DFT results

Formula & Symmetry & System & Functional & Remark & Result & measured \\
\hline
AlW2C & #194 & - & optB86b-vdW & doubtful: it includes the strain energy of another functional's geometry & formation energy -0.01 eV/atom & - \\
Al8Rh5Ir & #10 & +1.5% (001) biaxial strain, out-of-plane dimension fixed & r2SCAN & doubtful & energy relative to the unstrained cell 7.901 meV/atom & - \\
Ga2Ag2MgSr & #164 & - & LDA & - & density of states within about 0.2 eV of the Fermi level 0.412 states/eV per atom & - \\
BiTh & #194 & - & HSE06 & - & calculated band gap 0.00 eV & - \\
Ni2Ru3Mo & #38 & [100] axis strained uniaxially by -1% & rev-vdW-DF2 & - & volume 13.0 Å³/atom & - \\
C6H4N2Se & #14 & - & rVV10 & - & volume 11.8 Å³/atom & volume 12.63 Å³/atom (291 K, diffraction) \\
Pb2AcNaS4 & #22 & - & r2SCAN & - & energy relative to the I4/mmm order 19.00 meV/atom & - \\
SnGeSeTe & #11 & - & LDA & doubtful & mean electron effective mass 0.17 m_e & - \\
C3H6N8 & #2 & - & r2SCAN+D3(BJ) & - & longest distance from C to its first shell of neighbours 1.386 Å & - \\
W2NbTa & #47 & - & HSE06 & - & density of states within about 0.2 eV of the Fermi level 0.614 states/eV per atom; mean Fermi velocity 7.715 10⁵ m/s & - \\
Al5Ag4Ni & #156 & - & PET-OMat-S (machine-learned potential) & - & elastic constant C44 1.87 GPa; Poisson's ratio (Hill average) 0.447 & - \\
MnCo3Fe2Ni2 & P-4m2 & on the lattice of MnCo3Pt2Ni2 & MS-B86bl & - & net magnetic moment 1.99 μB/atom & - \\
TiF3Cl & Pm-3m & - & LAK & doubtful: the run may have ended in a false, metastable or unconverged electronic or spin state & net magnetic moment 0.09 μB/atom & - \\
mercury(II) cyanamide & #14 & -1.5% isotropic strain within the (001) plane & DD-r2SCANH & - & onset of strong absorption (10 per μm) 4.596 eV; reflectance at 589 nm 12.96 %; refractive index at 589 nm 2.125; extinction coefficient at 589 nm 0.000; refractive index at 193 nm 1.963; extinction coefficient at 193 nm 1.045 & - \\
LuAsO3 & #160 & - & mTASK & - & calculated band gap 6.36 eV & - \\
AuNi2Ti & #123 & - & SevenNet-0 (machine-learned potential) & - & bulk modulus 152 GPa & - \\
nitrogen & #2 & [010] axis strained uniaxially by +0.75% & rev-vdW-DF2 & - & longest distance from N to its first shell of neighbours 1.111 Å; mean transverse strain -0.297 % & - \\
ZnLuSbO & #129 & - & HSE06 & - & calculated band gap 0.64 eV & - \\
SnGaLaCa & #38 & - & r2SCAN+SOC & - & density of states within about 0.2 eV of the Fermi level 0.450 states/eV per atom; mean Fermi velocity 3.264 10⁵ m/s & - \\
Ga3Co5 & #65 & - & r2SCAN & - & volume 11.6 Å³/atom & - \\
B7N3As2Sb2 & R3m & - & PET-MAD-S 1.6 (machine-learned potential) & - & lowest optical phonon at the zone centre (negative if imaginary) -41.64 cm⁻¹ & - \\
Ag3RhLa4 & #25 & - & r2SCAN & - & formation energy -0.40 eV/atom & - \\
PbGeBr4 & #12 & - & rVV10 & - & mean electron effective mass 0.36 m_e & - \\
Co2NbMoSi4 & #115 & - & PBEsol & - & lowest optical phonon at the zone centre (negative if imaginary) -147.2 cm⁻¹ & - \\